BiZrO$_4$ (space group P-1) was studied in HSE06, where its calculated least direct gap equals 2.26 eV.
Ru2B3 (space group P63/mmc) (temperature: 1600) was studied in PET-MAD corrected by r²SCAN, by classical dynamics at 300 K, where its linear thermal expansion at 300 K in dynamics under a potential corrected by DFT equals 7.2 10⁻⁶/K.
Interstitial H in LiTaO$_2$ (space group P6$_3$/mmc) was studied in r2SCAN (remark: may include the filling of a band), where its binding energy of one added H atom equals -2.68 eV.
SrMo$_2$O$_4$ (space group I4$_1$/amd) was studied in r²SCAN+U, where its formation energy equals -2.30 eV per atom.
Within r²SCAN+rVV10, GdRhZn (space group Pnma) is found to have a density of 9.65 g/cm³, an energy above competing phases of -28 meV/atom, a cohesive energy of 4.63 eV/atom and a states at Fermi level of 0.46 per eV per atom.
As measured, Pt3Tl2 (P63/mmc) has a volume of 19.11 Å³/atom (diffraction). Within r2SCAN, Pt$_3$Tl$_2$ (space group P6$_3$/mmc) is found to have a volume of 19.6 Å³ per atom.
Within r²SCAN+U, Ni$_{16}$Sn$_{15}$PO$_{48}$ (space group R3) (remark: the magnetic order is undecided) is found to have a largest atomic moment of 1.72 μB, a magnetisation of 0.00 T, a size of the spin polarisation at Fermi level of 12 % and a lead of parallel spins over the best other order of -2 meV per magnetic atom.
ZnGaSbTe (space group R3m) was studied in r²SCAN+rVV10, where its bulk modulus equals 54 GPa.
Within r2SCAN, a (111) slab of Cu$_2$CdSiTeS$_3$ (space group Cm) (remark: a learned potential puts a cut that couldn't be used 0.12 J/m² lower) is found to have a semilocal electron affinity of 4.15 eV and a semilocal ionisation energy of 5.17 eV.
Within G₀W₀@HSE06, orthorhombic distrontium germanide (space group Pnma) (start: HSE06) is found to have a least direct gap by G0W0 from HSE06 of 1.04 eV and an excess of the least direct gap over the band gap by G0W0 from HSE06 of 0.00 eV.
Sr$_4$CdO$_5$ (space group I4/m) was studied in PBE0, where its calculated band gap equals 4.42 eV.
Within r2SCAN, a (10-10) slab of GdNi$_3$AlB (space group P6/mmm) is found to have a surface energy of 1.84 J/m².
Within r2SCAN, Pd$_{20}$Te$_7$ (space group R-3) is found to have an adsorption energy of O less that of CO by r2SCAN of 3.43 eV.
Within a fit to the RPA's screening (on r²SCAN's bands), Ge$_2$As$_2$Se$_5$ (space group P-3m1) is found to have an inverse range of the screening of 1.23 Å⁻¹.
A (201) slab of Au$_2$GeTe$_2$S (space group Cmc2$_1$) was studied in r²SCAN+rVV10, where its surface energy equals 0.27 J/m².
CuGaSiSe$_4$ (space group I-4) was studied in r²SCAN+rVV10, where its volume equals 22.4 Å³ per atom.
Within HSE06, vacancy-ordered double perovskite Rb2TiCl6 (space group Fm-3m) is found to have a calculated band gap of 3.45 eV.
Within HSE06, Rb$_2$SnO$_2$S (space group Cmcm) is found to have a calculated band gap of 3.47 eV.
Experiment gives MgTiO3 (R-3) a formation enthalpy of -1571.8 kJ/mol (298 K). LiNbO3-type magnesium metatitanate (space group R3c) was studied in HSE06, where its formation energy equals -3.07 eV per atom.
CaRhTeO$_6$ (space group P312) was studied in r²SCAN+rVV10, where its formation energy equals -1.66 eV per atom.
double perovskite Ca$_2$ScSbO$_6$ was studied in G0W0 with the Bethe-Salpeter equation (from r²SCAN) (remark: estimated for the indirect exciton, with the direct one at 6.08 eV), where its calculated optical gap by G0W0 and the Bethe-Salpeter equation equals 5.88 eV.
Within r2SCAN, a (10-14) slab of Ba$_6$Ga$_5$N (space group R-3c) (remark: on (10−14), with the saddle 0.01 eV below the gas) is found to have a barrier to splitting gaseous NH3 in r2SCAN of 0.00 eV.
Within the study of a defect in DD-RSH-CAM (with r²SCAN+rVV10's lattice and size correction), a S vacancy defect in Bi$_4$GeS$_7$ (space group P-3m1) is found to have a distance of the anion vacancy's deepest level from a band edge, by DD-RSH-CAM of 0.05 eV and a defect's donor level by DD-RSH-CAM, below the conduction-band bottom of 0.05 eV.
The (001) surface of K2V3O8 (space group P4bm) was studied in r²SCAN+U (remark: may be polar), where its surface energy equals 0.41 J/m².